Computed values

[mBEEF] monoclinic Sn₂Tl₂S₃ [C2/m] (remark: doubtful): effective mass of electrons = 0.25 mₑ
[r2SCAN+D3(BJ)] monoclinic Mg₂LiNaI₆ [Cm]: V/N = 36.4 A^3/atom
[optPBE-vdW] tetragonal InAuNi₂ [P4/mmm]: Voigt–Reuss–Hill shear modulus = 53.56 GPa, VRH-averaged elastic modulus E = 142.1 GPa, elastic stiffness coefficient c11 = 201.0 GPa, elastic stiffness coefficient c12 = 97.48 GPa, elastic stiffness coefficient c13 = 116.0 GPa, elastic stiffness coefficient c33 = 169.4 GPa
[DFT-HSE06] Hg2GeTe4 [I-42m]: ΔH_f = -0.19 eV/atom
[DFT-PBEsol] monoclinic SnMg₂Te₂Se₂ [P2], under 6 GPa pressure (remark: without LO-TO splitting): maximum zone-center phonon frequency (no LO-TO splitting) = 352 1/cm
[DFT-HSE06] tetragonal InTlTe₂ [I4̄m2], lattice parameters set to CsInTe₂ values: calculated min. direct gap = 1.120 eV
[r2SCAN+D3(BJ)] cubic HfK₂TeO₆ [Fm3̄m], uniaxial [001] strain of +2.4%: total (electronic + ionic) dielectric constant = 17.7
[DFT-r2SCAN] monoclinic Cd₂Pb₂S₃Te [Pm], uniaxial ε_[010] = +4.5%, ε_⊥ = 0 (remark: without LO-TO splitting): maximum zone-center phonon frequency (no LO-TO splitting) = 270 1/cm
[r2SCANh] delafossite GaCuO₂ [R3̄m], under 7.5 GPa pressure: calculated min. direct gap = 3.529 eV; vs measured: GaCuO2 (Pna21) at ambient pressure: band gap 1.47 eV (powder, diffuse reflectance absorption edge)
[GAM] ω-Zr [P6/mmm]: DOS within ~0.2 eV of E_F = 0.929 states/eV per atom, average v_F = 3.025 10⁵ m/s
[DFT-PBEsol] rhombohedral In₄NP₃ [R3m], (0001) in-plane biaxial strain of +3%, no out-of-plane cell relaxation (remark: without LO-TO splitting): maximum zone-center phonon frequency (no LO-TO splitting) = 476 1/cm
[SevenNet-0+D3(BJ) (machine-learned potential)] cubic TaAlBa₂O₆ [Fm3̄m]: Voigt–Reuss–Hill shear modulus = 88.02 GPa, VRH-averaged elastic modulus E = 223.2 GPa, VRH Poisson's ratio = 0.268, polycrystalline longitudinal sound velocity = 6.090 km s⁻¹, shear sound speed (polycrystalline) = 3.429 km s⁻¹, Debye temperature from elastic wave velocities = 485.1 K
[PET-OMat-S (machine-learned potential)] YFe2Ga2C [P4/mmm]: elastic stiffness coefficient c44 = 100.7 GPa, VRH Poisson's ratio = 0.216, polycrystalline longitudinal sound velocity = 6.381 km s⁻¹, shear sound speed (polycrystalline) = 3.840 km s⁻¹, Debye temperature from elastic wave velocities = 528.6 K
[DFT-PBEsol] thortveitite-type In₂Ge₂O₇ [C2/m]: calculated min. direct gap = 1.994 eV; vs measured: band gap 4.43 eV
[DFT-r2SCAN] orthorhombic AgRu₂W [Cmcm]: resistivity ρ at 300 K = 74.4 micro-ohm cm
[DFT-HSE06] trigonal CuAcSO₆ [P312] (remark: without LO-TO splitting): maximum zone-center phonon frequency (no LO-TO splitting) = 799 1/cm